Simulation summary

crystal, space group, system, lab value, theory, calculated E_gap [eV]
hexagonal ScPd6Si2, P-62m, -, -, HSE, 0.00
orthorhombic LaSO, Cmce, -3.6% biaxial (010) strain at constant perpendicular cell length, "LaSO (Cmce): optical gap 2.56 eV (the onset of absorption within the sulphur pairs, at an unstated temperature, by diffuse reflectance, on a powder)", PBEsol+D3(BJ), 1.37
AgLi2InF6, R3, on the lattice of NaLi2InF6, -, evGW0@r2SCAN, 5.72
tetragonal Hf2FePtSb2, I-42d, biaxially strained by +1.2% in the (001) plane, -, HSE, 1.58
tetragonal Sr2RhCdN, P4/mmm, "uniaxially strained by +2% along [001], zero transverse strain", -, HSE, 0.00
La2Co4GeSb3, P-4m2, -, -, DFT-LDA, 0.00
rhombohedral GeI3, R-3, 4 GPa, -, r2SCAN+D3(BJ), 1.70
Ti6Co5Ir, Immm, -2% uniaxial strain along [010], -, HSE, 0.00
orthorhombic Ge2H6O2S, Cmcm, [010] axis strained uniaxially by -1.5%, -, PBEsol+D3(BJ), 3.00
anti-Ruddlesden–Popper Ca4Bi2O, -, -, -, HSE, 1.48
monoclinic ordered In0.75Ga0.25Te0.25S0.75, Pm, -, -, r2SCANh, 1.85
monoclinic Mo4W5, C2/m, biaxially strained by -1% in the (001) plane, -, GGA-PBEsol, 0.00